Within DFT (PBEsol), Li₂GeO₃ (#36) (biaxially strained by -0.8% in the (001) plane) is found to have an atomic volume of 11 Å³ per atom. In the lab, unstrained Li2GeO3 (Cmc21) shows a volume of 10.66 Å³/atom (diffraction).